KBO2 in R-3c was studied in r2SCAN+rVV10, where its length of lattice vector a equals 12.722 Å and its unit-cell parameter c equals 7.080 Å. In experiments on KBO2 (R-3c), a = 12.76, c = 7.34 Å (diffraction). Within r2SCANh, In2Na2SiS6 in Cc is found to have a computed Eg of 3.51 eV. In the lab, it shows a band gap of 3.27 eV (monoclinic). Within PBE0, Sn2SrSe4 in Fdd2 (remark: it relaxed far from the starting structure) is found to have a computed minimum direct band gap of 2.73 eV. Within revPBE, CuLaOTe in P4/nmm is found to have a length of lattice vector a of 4.217 Å and a unit-cell parameter c of 9.551 Å. When it is measured, a = 4.178 Å (single crystal, 153 K, single-crystal X-ray diffraction). Within OFR2, seligmannite (CuPbAsS3) is found to have a computed minimum direct band gap of 0.87 eV. Experimentally, it has a band gap of 1.33 eV (295 K). Pt3Er in Pm-3m was studied in rVV10, where its formation enthalpy equals -1.05 eV/atom. Experiment gives Pt3Er (Pm-3m) a formation enthalpy of -370 kJ/mol (give or take 0.019, by direct synthesis calorimetry). mullite-type Mn2BiO5 was studied in r2SCAN+D4, where its Mn spin magnetic moment ms equals 3.17 μ_B. CsOH in Cmc21 was studied in vdW-DF-cx, where its formation enthalpy equals -1.38 eV/atom. In the lab, CsOH (Cmcm) shows a formation enthalpy of -97.2 kcal/mol (298 K). Within B3LYP, rutile TiO2 in P42/mnm is found to have a computed minimum direct band gap of 3.66 eV. In the lab, it shows a smallest direct gap of 3.2 eV (rutile). Within optB86b-vdW, Al2ZnO4 spinel in Fd-3m is found to have a bulk modulus of 197 GPa. In experiments on it, the bulk modulus is 201.7 GPa. Ba6SbB3S12 in P21/c (after r2SCAN+rVV10 structural relaxation) was studied in G0W0 from HSE06, where its computed Eg equals 4.15 eV. Within r2SCAN+D3, orthorhombic CaZrO3 in Pnma is found to have a formation enthalpy of -3.64 eV/atom. In the lab, CaZrO3 (Pnma) shows a formation enthalpy of -1767 kJ/mol (298 K, Kubaschewski's thermochemical tables). Within HSEsol, rock-salt BaO in Fm-3m is found to have a high-frequency dielectric constant ε∞ of 3.73. Experiment gives BaO (Fm-3m) an electronic permittivity of 3.9 (from n squared). rock-salt RbF was studied in MACE-MPA-0 (a learned potential that was trained on PBE), at its own relaxed structure and not DFT's, where its formation enthalpy equals -2.65 eV/atom. When it is measured, the formation enthalpy is -549 kJ/mol (298 K). Within BLYP, monoclinic Cu2GeS3 is found to have a stiffness matrix element C33 of 109 GPa, a stiffness matrix element C44 of 25.7 GPa and a stiffness matrix element C66 of 36.1 GPa. Within LAK, TiCu3LiS4 in P-43m is found to have a length of lattice vector a of 5.560 Å. In the lab, it shows a = 5.506 Å (single crystal, 293 K, single-crystal X-ray diffraction). Within optB86b-vdW, hexagonal ReB2 is found to have a formation enthalpy of -0.43 eV/atom. CdYb2S4 thiospinel was studied in revPBE (remark: in its own antiferromagnetic order), where its magnetic moment equals 0.00 μB per atom. In2HgSe4 in I-4 was studied in HSE06+D3, where its formation enthalpy equals -0.56 eV/atom. Within r2SCAN+rVV10, PtS in P42/mmc is found to have a formation enthalpy of -0.52 eV/atom. Measurements on it find a formation enthalpy of -81.6 kJ/mol (cooperite). Ag3VO4 in C2/c was studied in rev-vdW-DF2, where its computed minimum direct band gap equals 1.15 eV. Within RPBE, CrAs in Pnma is found to have a Cr spin magnetic moment ms of 2.51 μ_B and an As spin magnetic moment ms of 0.08 μ_B. Measurements on it find an ordered moment of 1.7 μB (MnP type, for Cr, double-helical magnetic order). CuP2 in P21/c was studied in PBE0, where its formation enthalpy equals -0.20 eV/atom. In the lab, CuP2 (P21/c) shows a formation enthalpy of -121 kJ/mol (298.15 K). Within BLYP, Be4Si2O9H2 in Cmc21 is found to have a stiffness matrix element C33 of 228 GPa, a stiffness matrix element C44 of 87.0 GPa and a stiffness matrix element C66 of 61.5 GPa. Within r2SCAN, gamma-CuBr in F-43m (on the r2SCAN+rVV10 structure) (remark: of the electrons alone, at long wavelengths) is found to have a refractive index of 2.26 and an optical birefringence of 0.000. As measured, CuBr (F-43m) has a refractive index of 2.116 (at 589 nm). Within vdW-DF2, InI in Cmcm is found to have a length of lattice vector a of 4.953 Å, a cell parameter along the b axis of 13.848 Å and a unit-cell parameter c of 5.272 Å. In experiments on it, a = 4.763, b = 12.781, c = 4.909 Å (diffraction, on the paper's own axes). olivine FeLiPO4 was studied in rev-vdW-DF2 (remark: in its own antiferromagnetic order), where its magnetic moment equals 0.00 μB per atom. Experiment gives FeLiPO4 (Pnma) a saturation moment per atom of 0.6286 μB (orthorhombic olivine, single crystal, in a saturating field, 5 K, pulsed-field magnetization). Within BLYP, A15 V3Si in Pm-3n is found to have a stiffness matrix element C33 of 199 GPa, a stiffness matrix element C44 of 50.5 GPa and a stiffness matrix element C66 of 50.5 GPa. In the lab, it shows a C44 of 77.1 GPa (A15, single crystal, 77 K). Within HSEsol, YB6 in Pm-3m is found to have a length of lattice vector a of 4.066 Å. When it is measured, a = 4.113 Å (cubic, CsCl type). Within RPBE, wolframite WNiO4 (remark: of the electrons alone, at long wavelengths) is found to have a refractive index of 2.76 and an optical birefringence of 0.167. Within r2SCAN+D4, celestine (SrSO4) is found to have a length of lattice vector a of 8.331 Å, a cell parameter along the b axis of 5.327 Å and a unit-cell parameter c of 6.858 Å. Experimentally, it has a = 8.36, b = 5.352, c = 6.858 Å (diffraction, on the paper's own axes). Within revPBE, calcite-type CoCO3 is found to have a length of lattice vector a of 4.730 Å and a unit-cell parameter c of 15.318 Å. In the lab, it shows a = 4.68 Å (cobaltocalcite).